Calculated properties

Task: estimate the DFT-r2SCAN result for the Hg8Bi(101) surface in I4/mmm, #139 (remark: perhaps lowered by a distortion).
Answer: surface energy 0.1 J/m2

Task: estimate the r2SCAN, of the electrons alone, at long wavelengths result for BN in Fmm2, #42.
Answer: birefringence 0.502 and refractive index 1.952
Experimentally, BN (hexagonal layered (hBN), P63/mmc) has a size of the birefringence of 0.9 (single crystal, at 250 nm, optically negative, imaging spectroscopic ellipsometry). Experimentally, BN (phase not stated) has a refractive index of 2.0727 (at 1.22364e+06 nm, at 245 GHz).

Q: What does DFT-r2SCAN give for the Sc2GeS(10-14) surface in R-3m, #166?
A: The surface energy is 0.8 J/m2.

Task: estimate the DFT-r2SCAN result for La3CuSiS7 in P63.
Answer: volume 23 Å³/atom